As2PtZn (#160), (11-20) face, 6.1 Å film by DFT-PBE → work function 4.91 eV
CoCuGe2 (#31), (1 0 0) face, 3.5 Å film by DFT-r2SCAN → work function 4.78 eV
C3Mo2W (#187), (11-20) face, 7.2 Å film by r2SCAN+SOC → work function 4.40 eV
HfS4Sn, Cl dopant on a S site (Cl_S) (next to 2 Hf and 1 Sn) in a sheet, 12.5% Cl by WC (remark: doubtful) → work function 5.34 eV
Th3Y (#221), (1 1 1) face, 8.6 Å film by DFT-r2SCAN → work function 3.67 eV
C54 TiSi2 (Fddd), (010) surface, 10.2 Å film by DFT-PBEsol → work function 4.67 eV; vs measured: TiSi2 (Fddd): work function = 3.95 eV
hcp Tc (P63/mmc), (10-10) surface, 9.4 Å film by r2SCAN+rVV10 → work function 4.51 eV; vs measured: Tc (P63/mmc): work function = 4.88 eV (polycrystal)
VSi2, (0001) film, about 11 Å thick by DFT-PBE (remark: doubtful) → work function 4.11 eV
LiAu3 (Pm-3m), (111) surface, 6.9 Å film by MS2 → work function 4.76 eV
O4TiV (#113), (1 0 0) face, 9.2 Å film by DFT-PBE → work function 5.65 eV
C5Ta4Zr (#71), (0 1 0) face, 4.5 Å film by DFT-PBE → work function 3.18 eV; vs measured: Ta0.8Zr0.2C (alloy): work function = 4.01 eV (polycrystal, 1800 K, effective work function for A = 120 A/cm2/K2, vacuum hot-pressed, thermionic emission)
ordered NiS0.5Se0.5 (#187), (11-20) face, 3.5 Å film by DFT-PBEsol → work function 4.84 eV
φ-AgIn2 (#140), (1 0 1) face, 4.3 Å film by revPBE → work function 3.97 eV
HfIr3 (#221), (1 1 1) face, 6.8 Å film by DFT-r2SCAN → work function 4.92 eV
orthorhombic CMo2, (0 1 0) face, 9.1 Å film by revPBE → work function 3.64 eV; vs measured: CMo2 (phase not stated): work function = 4.74 eV
ε-AuSn2, (1 0 0) face, 3.5 Å film by DFT-PBEsol → work function 4.47 eV
PdSe2 (#205), (0 1 0) face, 9.4 Å film by DFT-PBE → work function 4.80 eV; vs measured: PdSe2 (puckered pentagonal layered, Pbca): work function = 4.88 eV (film, 20 layers, Kelvin probe force microscopy)
NbO4Ti (#65), (1 0 0) face, 6.6 Å film by DFT-PBE → work function 4.75 eV
Al2CuIr (#123), (1 1 0) face, 10.5 Å film by DFT-PBE → work function 4.67 eV
SSe3Sn3Te2, As dopant on a Se site (As_Se) (site 3 of 3) in a sheet, 11.1% As by DFT-r2SCAN (remark: doubtful: the k-mesh, or the interpolation on it, may be too coarse) → work function 5.71 eV
IrO2 (#136), (1 0 0) face, 4.5 Å film by DFT-PBE → work function 6.00 eV
HfNbN2 (P-6m2), (11-20) surface, 4.6 Å film by DFT-PBE → work function 3.82 eV
GaNi3, slab model of the (111) surface, about 8 Å thick by DFT-PBEsol → work function 4.92 eV
InPb, slab model of the (010) surface, about 10 Å thick ({110} on the underlying cubic axes) by DFT-PBEsol → work function 3.91 eV
ordered Ta0.5Nb0.5N (#187), (11-20) face, 8.9 Å film by DFT-PBE → work function 3.98 eV
Ag2CuSn (P21/m), (010) surface, 6.9 Å film by DFT-PBEsol → work function 4.55 eV
InLa2Ni2 (#127), (1 0 0) face, 11.3 Å film by vdW-DF → work function 2.11 eV
Ru (#225), (1 1 1) face, 15.2 Å film by optB88-vdW → work function 5.21 eV; vs measured: Ru (hexagonal close packed, P63/mmc): work function = 4.71 eV
B2Te5 (I4/m), (100) surface, 4.0 Å film by PBE+D3(BJ) → work function 5.14 eV
Hg2Mg (#139), (1 1 0) face, 10.8 Å film by DFT-PBEsol → work function 4.01 eV
NbW3S8 (Cm), sheet, 2 layers by r2SCAN+D3(BJ) → work function 5.97 eV
B2Co2FeNi (#42), (1 1 0) face, 3.6 Å film by BLYP → work function 3.99 eV